Computed values

Formula  Space group  Case  Theory  Remark  Result  expt.
orthorhombic BaMnF4  Cmc2_1  -  BLYP  -  isotropic shear modulus 19.8 GPa; isotropic Young's modulus 52.6 GPa; isotropic Poisson's ratio 0.329; elastic constant C11 112 GPa; elastic constant C12 33.7 GPa; elastic constant C13 52.6 GPa  -
rhombohedral AsI3  R-3  -  PBE  it relaxed far from the starting structure  a 7.331 Å; unit-cell parameter c 22.748 Å  a = 7.248, c = 21.548 Å (rhombohedral)
orthorhombic PtSi  Pnma  -  B3LYP  -  formation energy per atom -0.6 eV atom⁻¹  formation enthalpy = -120 kJ/mol (298.15 K)
trigonal Pb5Ge3O11  P3  -  revTPSS  -  formation energy per atom -1.4 eV atom⁻¹  -
rock salt YS  -  -  PBE+D3  -  volume 20 Å^3/atom  volume = 20.65 Å³/atom (diffraction)
GdFe3(BO3)4  R32  -  r2SCANh  -  isotropic shear modulus 60.4 GPa; isotropic Young's modulus 164 GPa; isotropic Poisson's ratio 0.354; elastic constant C11 346 GPa; elastic constant C12 196 GPa; elastic constant C13 114 GPa  -
orthorhombic CoFe2O4  Imma  -  HSE06+D3  D3 may have made this false  calculated E_gap 2.0 eV  -
Heusler Pd2TiIn  -  -  SCAN  -  formation energy per atom -0.7 eV atom⁻¹  -
orthorhombic CsPbI2Br  Pnma  -  HSEsol  -  formation energy per atom -1.2 eV atom⁻¹  -
monazite-type SrSeO4  -  -  rVV10  -  calculated E_gap 3.2 eV  -
Ru  -  -  r2SCAN+D4  -  elastic constant C33 705 GPa; elastic constant C44 201 GPa; elastic constant C66 209 GPa  C33 = 624.2 GPa (hcp, single crystal, 298 K), C44 = 181 GPa (hexagonal, single crystal, 298 K), C66 = 191.3 GPa (hcp, single crystal, 173 K)
Be4B  P4/nmm  -  LAK  -  B_0 143 GPa  bulk modulus = 132 GPa (ceramic, contains BeO and BeB2 impurities, some porosity)
Pr2Te4O11  C2/c  -  r²SCAN  -  a 12.738 Å; lattice parameter b 5.273 Å; unit-cell parameter c 16.467 Å; angle β between lattice vectors a and c 105.35 degrees  -
K3SmAs2S8  C2/c  on the r2SCAN+rVV10 structure  r2SCANh  4f levels left out  calculated E_gap 2.7 eV  band gap = 2.2 eV (UV/vis/NIR spectroscopy)
2H-GaS  -  -  revPBE+D3  -  calculated E_gap 1.5 eV  band gap = 2.53 eV (beta polytype, hexagonal, 300 K, photomodulated reflectance)
Ho-211 (BaHo2CuO5)  -  -  r2SCAN+rVV10  4f moments left out  site-resolved spin magnetic moment of Cu 0.63 μ_B  -